First-principles data

With GW (G0W0@PBE), we obtain for hexagonal InScO3 (P6_3/mmc) (lattice fixed to that of InGaO3) a computed energy band gap of 4.1 eV.
Calculations on SnSSe (R3m) with optB88-vdW yield a ΔEf of -0.1 eV/atom.
With DFT-PBEsol, we obtain for monoclinic HfZrSe4 (P2_1/c) a ΔEf of -1.2 eV/atom.
With DFT-PBEsol, we obtain for tetragonal lithium lanthanum tungstate (LiLaW2O8) (I-4) (remark: doubtful) a hole effective mass (harmonic mean over directions) of 2.116 mₑ.
With hybrid DFT (HSE06), we obtain for tetragonal BaCu2PAs (P4mm) a computed energy band gap of 0.0 eV.
With revPBE, we obtain for tetragonal Sr2ZrTiO6 (P4/mmm) (P4/mmm chemical order, 67% hetero-pairs) a computed energy band gap of 2.4 eV.
Calculations on trigonal KTlCl2 (P-3m1) (lattice fixed to that of KTlBr2) with RPBE yield a computed smallest direct gap of 3.811 eV.
With DFT-PBEsol, we obtain for monoclinic AgVS2 (C2/m) a mean atomic volume of 16 Å3/atom.
With GFN1-xTB (tight binding), we obtain for In8P6AsSb (Cm) (+3.38% shear strain between [001] and [010]) an E_strain of -0.894 meV per atom and a shear stress σs of 0.662 GPa.
Calculations on GeSi2N4 (Pm) (-1% uniaxial strain along [001]) with DFT-PBE yield a longest Si–neighbour distance in the first coordination sphere of 1.779 Å and an average transverse strain of 0.275 %.
Calculations on Sn4SiGe5 (Imm2) (+3% uniaxial strain along [010]) with rev-vdW-DF2 yield a mean atomic volume of 29 Å3/atom.
With DFT (r2SCAN), we obtain for stannite copper cadmium tin selenide (uniaxial strain ε = +1% along [110]) a mean atomic volume of 25 Å3/atom. In experiments on unstrained Cu2CdSnSe4 (I-42m), the volume is 24.26 Å³/atom (diffraction).
Calculations on delta-hafnium dihydride with DFT (r2SCAN) yield a mean atomic volume of 9 Å3/atom. In experiments on HfH2 (I4/mmm), the volume is 8.79 Å³/atom (diffraction).
With DFT (r2SCAN), we obtain for ZrVC2 (P4/mmm) (+1.5% biaxial strain in the (001) plane) a DOS at EF of 0.489 states/eV per atom, an average electron speed at the Fermi level of 4.082 10⁵ m/s, an E_strain of 8.210 meV per atom and an average in-plane stress (tensile positive) of 7.862 GPa.
Calculations on BaPbZr2O6 (I4mm) (+1.6% biaxial strain in the (001) plane) with DFT-PBEsol yield a length of lattice vector a of 5.976 Å, a cell length c of 8.330 Å, a crystal density of 6.954 g/cm^3, a mean nearest-neighbour distance of 2.197 Å, a shortest O–X distance (X in the first shell) of 2.015 Å and a longest O–neighbour distance in the first coordination sphere of 2.150 Å.
Calculations on HfGeSi2O8 (Immm) (on the lattice of HfSnSi2O8) with LAK yield a hole effective mass (harmonic mean over directions) of 1.638 mₑ.
With PET-MAD-S 1.6 (machine-learned potential), we obtain for MgCu2HfTe4 (I-4) an incompressibility of 49 GPa.
Calculations on tetragonal MgZnO2 (P4/mmm) (uniaxial strain ε = -0.8% along [110]) with PET-OMAD-S+D3(BJ) (machine-learned potential) yield a mean atomic volume of 9 Å3/atom.
With DFT-PBE, we obtain for Ag5Pb2O6 (P-31m) (+6.75% shear strain between [0001] and [11-20]) an electronic DOS in a window of about ±0.4 eV centered on the Fermi energy of 0.103 states/eV per atom.
With PET-OMat-S (machine-learned potential), we obtain for tetragonal Ni2InSn (P4mm) (at 4 GPa) a mean atomic volume of 16 Å3/atom.
With MACE-MPA-0 (machine-learned potential), we obtain for ScInAl2N4 (I-4) a mean atomic volume of 13 Å3/atom.
With DFT-PBE, we obtain for Bi2TiFeO6 (Amm2) (-4.5% biaxial strain in the (001) plane) a mean atomic volume of 15 Å3/atom.
Calculations on trigonal W3ReSSe7 (P3m1) with PBE+D3(BJ) yield an electronic DOS in a window of about ±0.4 eV centered on the Fermi energy of 0.252 states/eV per atom.
With rev-vdW-DF2, we obtain for BN (P-6m2) (+4.5% biaxial strain in the (0001) plane, other dimensions held) (remark: without LO-TO splitting) a highest optical phonon frequency at Γ of 1113 cm⁻¹. When unstrained BN (hexagonal, P63/mmc) is measured, the highest zone-centre phonon is 1370 cm⁻¹ (Lorentz oscillator parameters from literature infrared data).